Simulation summary

We ran r2SCAN+rVV10 on SnSr3BaSeS4 (P1) and found that its density is 4.20 g/cm³, its energy above competing phases is 59 meV/atom and its cohesive energy is 4.69 eV/atom. When IrCoTi2Li2Si2 (I-42d) (temperature: 900, bands: hse06, carriers: holes, doping: 19) is calculated with r2SCAN's bands fitted to HSE06's (with spin-orbit coupling), the band gap of the bands used, in HSE06 with spin-orbit coupling is 1.68 eV. When Au3AgO6 (P1) is calculated with r²SCAN, the formation energy is -0.13 eV/atom. When Sc4SeS3 (Cmmm) is calculated with r²SCAN, the volume is 18.4 Å³/atom. We ran r²SCAN on AlTi6C4 (Cmcm) and found that its resistivity at 300 K is 29.3 μΩ cm. We ran r²SCAN on CaMg2 (I4/mmm) and found that its volume is 28.1 Å³/atom. When CaMg2 (P63/mmc) is measured, the volume is 28.74 Å³/atom (293 K, diffraction). When PrBr2 (I4/mmm) is calculated with rev-vdW-DF2, the volume is 28.5 Å³/atom. When the (0 0 1) surface of monoclinic vanadium ditelluride is calculated with r2SCAN+D4, the surface energy is 0.19 J/m2.